At the MACE-MPA-0 (machine-learned potential) level, Y6ZnAg (I4/mmm) shows an isotropic shear modulus μ (Hill approximation) of 23.12 GPa, a Young's modulus (Voigt–Reuss–Hill average) of 59.03 GPa, a maximum zone-centre phonon frequency ω_max of the modelled cell of 126.1 cm⁻¹, a mixing energy relative to Y3Zn and Y3Ag in the P4/mmm structure of 7.512 meV per atom, a ν (Hill average) of 0.277 and an aggregate compressional wave velocity V_P of 3.799 km/s. According to PET-MAD-S 1.6 (machine-learned potential), LiCuSi4P6 (Cm) has an isotropic shear modulus μ (Hill approximation) of 43.80 GPa, a Young's modulus (Voigt–Reuss–Hill average) of 110.6 GPa, a maximum zone-centre phonon frequency ω_max of the modelled cell of 514.1 cm⁻¹, a mixing energy relative to CuSi2P3 and LiSi2P3 in the Imm2 structure of 6.400 meV per atom, a ν (Hill average) of 0.263 and an aggregate compressional wave velocity V_P of 6.989 km/s. At the MACE-MPA-0 (machine-learned potential) level, LuNbO4 (Cmc2_1) shows an isotropic shear modulus μ (Hill approximation) of 53.65 GPa, a Young's modulus (Voigt–Reuss–Hill average) of 139.0 GPa, a ν (Hill average) of 0.295, an aggregate compressional wave velocity V_P of 5.210 km/s, an aggregate shear-wave velocity V_S of 2.807 km/s and an elastic-constant Debye temperature T_D of 391.9 K. According to PET-OMAD-S (machine-learned potential), Cs2KRbAg2Sb2 (Pm) has an isotropic shear modulus μ (Hill approximation) of 8.62 GPa, a Young's modulus (Voigt–Reuss–Hill average) of 21.76 GPa, a maximum zone-centre phonon frequency ω_max of the modelled cell of 189.2 cm⁻¹, a mixing energy relative to CsRbAgSb and CsKAgSb in the Ama2 structure of 0.256 meV per atom, a ν (Hill average) of 0.262 and an aggregate compressional wave velocity V_P of 2.390 km/s. At the PET-MAD-S 1.6 (machine-learned potential) level, Cu2In2Sn (P-3m1) shows an isotropic shear modulus μ (Hill approximation) of 13.95 GPa, a Young's modulus (Voigt–Reuss–Hill average) of 39.20 GPa, an elastic stiffness c11 of 104.0 GPa, an elastic stiffness c12 of 59.11 GPa, an elastic stiffness c13 of 55.91 GPa and an elastic stiffness c33 of 79.67 GPa. According to PBEsol, Sn2Pb2S3Se (Cm) has an isotropic shear modulus μ (Hill approximation) of 30.85 GPa, a Young's modulus (Voigt–Reuss–Hill average) of 78.00 GPa, a maximum zone-centre phonon frequency ω_max of the modelled cell of 215.8 cm⁻¹, a ν (Hill average) of 0.264, an aggregate compressional wave velocity V_P of 3.767 km/s and an aggregate shear-wave velocity V_S of 2.132 km/s. At the PET-OMAD-S (machine-learned potential) level, BaCd2PtSi (I4mm) shows an isotropic shear modulus μ (Hill approximation) of 24.21 GPa, a Young's modulus (Voigt–Reuss–Hill average) of 64.74 GPa, an elastic stiffness c11 of 99.33 GPa, an elastic stiffness c12 of 31.02 GPa, an elastic stiffness c13 of 60.87 GPa and an elastic stiffness c33 of 104.7 GPa. According to PET-OMat-S (machine-learned potential), Y2CdCu3 (P4mm) has an isotropic shear modulus μ (Hill approximation) of 24.62 GPa, a Young's modulus (Voigt–Reuss–Hill average) of 66.20 GPa, an elastic stiffness c11 of 91.82 GPa, an elastic stiffness c12 of 54.49 GPa, an elastic stiffness c13 of 63.67 GPa and an elastic stiffness c33 of 93.20 GPa. According to MACE-MPA-0 (machine-learned potential), Pb4SiGe3 (R3m) has an isotropic shear modulus μ (Hill approximation) of 4.54 GPa, a Young's modulus (Voigt–Reuss–Hill average) of 13.02 GPa, an elastic stiffness c11 of 43.81 GPa, an elastic stiffness c12 of 26.11 GPa, an elastic stiffness c13 of 29.18 GPa and an elastic stiffness c33 of 42.44 GPa. At the PBEsol+D3(BJ) level, RbCd4P2As (R-3m) shows an isotropic shear modulus μ (Hill approximation) of 25.21 GPa, a Young's modulus (Voigt–Reuss–Hill average) of 64.53 GPa, an elastic stiffness c11 of 97.90 GPa, an elastic stiffness c12 of 44.83 GPa, an elastic stiffness c13 of 25.96 GPa and an elastic stiffness c33 of 65.52 GPa. At the SevenNet-l3i5 (machine-learned potential) level, TaCoNi (Imma) shows an isotropic shear modulus μ (Hill approximation) of 79.76 GPa, a Young's modulus (Voigt–Reuss–Hill average) of 215.5 GPa, a maximum zone-centre phonon frequency ω_max of the modelled cell of 386.2 cm⁻¹, a ν (Hill average) of 0.351, an aggregate compressional wave velocity V_P of 5.174 km/s and an aggregate shear-wave velocity V_S of 2.479 km/s. According to PET-MAD-S 1.6 (machine-learned potential), ScMo5 (P4/mmm) has an isotropic shear modulus μ (Hill approximation) of 90.61 GPa, a Young's modulus (Voigt–Reuss–Hill average) of 230.9 GPa, an elastic stiffness c11 of 327.3 GPa, an elastic stiffness c12 of 100.4 GPa, an elastic stiffness c13 of 95.83 GPa and an elastic stiffness c33 of 295.5 GPa. At the PET-MAD-S 1.6 (machine-learned potential) level, CaAgF4 (I4/mcm) shows an isotropic shear modulus μ (Hill approximation) of 30.80 GPa, a Young's modulus (Voigt–Reuss–Hill average) of 81.79 GPa, an elastic stiffness c11 of 119.2 GPa, an elastic stiffness c12 of 55.77 GPa, an elastic stiffness c13 of 56.35 GPa and an elastic stiffness c33 of 138.7 GPa. According to PBEsol, CsLiSnBr2Cl4 (C2) has an isotropic shear modulus μ (Hill approximation) of 4.38 GPa, a Young's modulus (Voigt–Reuss–Hill average) of 11.76 GPa, a maximum zone-centre phonon frequency ω_max of the modelled cell of 306.2 cm⁻¹, a mixing energy relative to CsLiSnCl6 and CsLiSnBr6 in the P312 structure of -1.129 meV per atom, a ν (Hill average) of 0.344 and an aggregate compressional wave velocity V_P of 2.419 km/s. According to PBEsol, Sr3Zn2O5 (Immm) has an isotropic shear modulus μ (Hill approximation) of 52.36 GPa, a Young's modulus (Voigt–Reuss–Hill average) of 134.6 GPa, a maximum zone-centre phonon frequency ω_max of the modelled cell of 517.2 cm⁻¹, a ν (Hill average) of 0.285, an aggregate compressional wave velocity V_P of 5.613 km/s and an aggregate shear-wave velocity V_S of 3.078 km/s. At the MACE-MPA-0 (machine-learned potential) level, Lu2Si2O7 (Fd-3m) shows an isotropic shear modulus μ (Hill approximation) of 119.8 GPa, a Young's modulus (Voigt–Reuss–Hill average) of 305.0 GPa, an elastic stiffness c11 of 429.6 GPa, an elastic stiffness c12 of 121.2 GPa, an elastic stiffness c44 of 101.1 GPa and a ν (Hill average) of 0.273. Experimentally, Lu2Si2O7 (C2/m) has a Young's modulus of 178 GPa.